Calculated properties

Ta₄Mo₃(100) surface (C2/m), 15.2 Å slab
functional: WC
remark: doubtful: it includes the strain energy of another functional's geometry
surface energy: 3.28 J/m²

TiCu₃ (P6₃/mmc)
functional: PET-OMAD-S (machine-learned potential)
bulk modulus: 144 GPa

Ti₃TaCo₈ (P4̄m2), Zr substitutional on Ti (next to 12 Co, 2 Ta and 2 Ti), 1-in-6 replacement
functional: r2SCAN
remark: doubtful
density of states within about 0.4 eV of the Fermi level: 1.089 states/eV per atom
spin polarisation near the Fermi level: -18.41 %
net spin moment of the cell: 18.03 μB
largest spin moment on one atom: 1.539 μB

La₂RhSn₄(010) surface (Amm2), 9.2 Å slab
functional: PET-MAD-S 1.6 (machine-learned potential)
surface energy: 1.04 J/m²

SrCa₂Ga₉ (R3̄m)
functional: LDA
density of states within about 0.4 eV of the Fermi level: 0.405 states/eV per atom

CaRuBN(100) surface (P4/nmm), 5.4 Å slab
functional: v2-sregTM
work function: 3.91 eV

Hf₂PdGe₂ (P4/mbm), As substitutional on Ge, 1-in-12 replacement
functional: r2SCAN
density of states within about 0.4 eV of the Fermi level: 0.371 states/eV per atom

Ag₂Cu₂TeO₆(010) surface (C2/m), 8.8 Å slab
functional: PBEsol
remark: not the ground state
surface energy: 0.80 J/m²

TiNb₂Ru₃(101̄0) surface (P3̄m1), 11.4 Å slab
functional: HISS
density of states within about 0.2 eV of the Fermi level: 0.504 states/eV per atom

Cu5In (P-62m), (10-10) surface, 7.9 Å film
functional: HSE06
work function: 4.40 eV

ScAgZn₂ (F4̄3m)
functional: r2SCAN
lattice constant a: 6.425 Å

Sr₄Zn₃HgO₈ (R3̄m)
functional: LDA
hole mass (harmonic mean over directions): 1.269 m_e

CoPt₄Zn (P4/mmm)
functional: PBEsol+DMFT
largest lasting moment of a d shell in the paramagnet: 1.353 μB
largest instantaneous moment of a d shell: 1.779 μB
mass enhancement of the quasiparticles: 2.375

HfZr₃Pd₄Cu₄In₄ (P4̄3m)
functional: PBEsol
volume: 16.7 Å³ per atom

ScAlO₃ (P2₁/m)
functional: rigid-ion Morse (force field)
bulk modulus: 165 GPa
measured: ScAlO3 (orthorhombic perovskite, Pnma): bulk modulus 232 GPa (298 K)

La₅TaNbO₁₂ (C2)
functional: BEEF-vdW
remark: doubtful: it includes the strain energy of another functional's geometry
energy of mixing from La5Nb2O12 and La5Ta2O12 in the C2/m structure: -2.992 meV/atom

Mg₂SiO₄ (Fddd)
functional: r2SCAN
formation energy: -2.98 eV per atom
measured: Mg2SiO4 (Pnma): formation enthalpy -2177 kJ/mol (298 K, Kubaschewski's thermochemical tables)

KTaO3 (P4mm)
functional: r²SCAN-L
volume: 12.8 Å³ per atom
measured: KTaO3 (Pm-3m): volume 12.69 Å³/atom (298 K, diffraction)

Mg₂CdHgSe₄(112̄0) surface (P3m1), 6.4 Å slab
functional: HSE06
surface energy: 0.34 J/m²

CsMnCl₃ (R3m), Cu substitutional on Mn (site 2 of 3), 1-in-6 replacement
functional: LDA
remark: doubtful: the moment doesn't fit the electron count, so bands are partly filled on this k-mesh
net spin moment of the cell: 5.747 μB
largest spin moment on one atom: 4.295 μB

Mg₂Cd₃S₄Se (R3m), Mn substitutional on Cd (site 3 of 3), 8.33% Mn doping
functional: r2SCAN
net spin moment of the cell: 5 μB
largest spin moment on one atom: 4.385 μB

Cs2RuCl2Br4 (I4/mmm), neutral Cl vacancy, 36-atom cell
functional: MS1
remark: doubtful: the run may have ended in a false, metastable or unconverged electronic or spin state
calculated gap between filled and empty levels: 0.000 eV

SrYGa (P4/nmm), neutral Y on the Ga site, supercell size: 24 atoms, reference: pure elements
functional: PBEsol
formation energy: 3.16 eV

Hf2RuZn (P4/mmm), (110) surface, 13.6 Å film
functional: r2SCAN
surface energy: 1.93 J/m²

B19 VPt(001) surface (Pmma), 14.2 Å slab
functional: MACE-MPA-0 (machine-learned potential)
surface energy: 1.83 J/m²

MnAl (Pm3̄m), W substitutional on Al, 25% W doping
functional: r2SCAN
remark: doubtful: the run may have ended in a false, metastable or unconverged electronic or spin state
density of states within about 0.4 eV of the Fermi level: 0.636 states/eV per atom
spin polarisation near the Fermi level: -77.71 %
net spin moment of the cell: 5 μB
largest spin moment on one atom: 1.461 μB

Zr₂TaRh(110) surface (P4/mmm), 7.0 Å slab
functional: PBEsol
density of states within about 0.2 eV of the Fermi level: 1.546 states/eV per atom

Pd₆Cu₂Ge(101̄0) surface (P6̄2m), 18.8 Å slab
functional: HSE06
remark: doubtful: it includes the strain energy of another functional's geometry
surface energy: 1.27 J/m²

RhPdZnGa, (110)-oriented film, about 8 Å thick, with cadmium in place of the outermost gallium
functional: SCAN+rVV10
remark: doubtful
work function: 4.66 eV

PdAgZn2 (Fm-3m), (110) surface, 8.7 Å film
functional: r2SCAN
work function: 4.70 eV

HgS (Pmn21), (100) surface, 9.6 Å film
functional: r2SCAN
ionization energy: 5.64 eV
measured: HgS (phase not stated): ionisation energy 5.9 eV (photoelectric threshold)

Mg₃CdZn₃O₇ (R3m), neutral vacancy on the Zn sublattice (site 3 of 3), supercell size: 42 atoms, reference: pure elements
functional: GAM
remark: doubtful: it includes the strain energy of another functional's geometry
formation energy: 5.41 eV